ordered ScIn0.5Ga0.5O3 (space group R3), +1% isotropic strain within the (0001) plane | GGA-PBEsol | volume 12 Å³ per atom
PtSSe (space group P-6m2) | WC | density of states within about 0.2 eV of the Fermi level 0.574 states/eV per atom
Ga2NAs (space group P3m1) | GGA-PBE | formation energy -0.1 eV per atom
PbCdS2 (space group R3m) | PW91 | electron effective mass 0.73 electron masses
hexagonal lanthanum oxysulphide (space group P-3m1) | GGA-PBEsol | density 5.915 g/cm³ | mean distance to the nearest neighbour 2.520 Å | lattice constant a 4.016 Å | lattice constant c 6.872 Å | mean distance from the La site to its 4 nearest neighbours 2.402 Å; vs experimental value: density = 5.77 g/cm³, a = 4.052, c = 6.941 Å (Ce2O2S type)
CsCl-type TiRu, +2.4% axial strain in the [110] direction | GGA-PBE | volume 15 Å³ per atom; vs experimental value: unstrained TiRu (Pm-3m): volume = 14.47 Å³/atom (diffraction)
In2AuSb3 (space group Cm), ordered P1 structure | RPBE (remark: doubtful: it includes the strain energy of another functional's geometry) | energy relative to the Imm2 order -4.136 meV/atom
fluorite-type magnesium difluoride (space group Fm-3m), pressure: 8 GPa | r²SCAN | theoretical smallest direct gap 8.508 eV; vs experimental value: MgF2 (P42/mnm) at ambient pressure: band gap = 12.2 eV
ordered Ge0.25Si0.75C (space group P3m1) | GW (G0W0 from PBEsol) | theoretical band gap 2.8 eV
HfWN2 (space group P-6m2), sheared by +2.25% between the [0001] and [11-20] axes | PET-OMat-S (machine-learned potential) | energy relative to the unstrained cell 2.482 meV/atom | shear stress 3.341 GPa
VFeS2F2 (space group Pmm2), pressure: 8 GPa | DFT-LDA | largest spin moment on one atom 0.007 μB
MnFeAgGe (space group F-43m) | AM05 | density of states within about 0.2 eV of the Fermi level 0.650 states/eV per atom | mean Fermi velocity 4.102 10⁵ m/s | spin polarisation near the Fermi level -14.47 % | largest spin moment on one atom 3.233 μB
HfP2S6 (space group Fdd2) | DFT-LDA | hole mass (harmonic mean over directions) 1.457 m_e
ScBi2FeO6 (space group R3), under biaxial strain of +2% in the (0001) plane, other dimensions fixed | PBEsol+U | hole mass (harmonic mean over directions) 1.308 m_e | largest spin moment on one atom 4.204 μB | energy relative to the unstrained cell 11.54 meV/atom | mean in-plane stress, positive in tension 6.790 GPa
cubic aluminium antimonide | B3PW91 | theoretical band gap 2.3 eV; vs experimental value: band gap = 1.58 eV (indirect)
L12 Pt3Sn, pressure: 2.5 GPa | GGA-PBE | volume 17 Å³ per atom; vs experimental value: Pt3Sn (Pm-3m) at ambient pressure: volume = 16.00 Å³/atom (diffraction)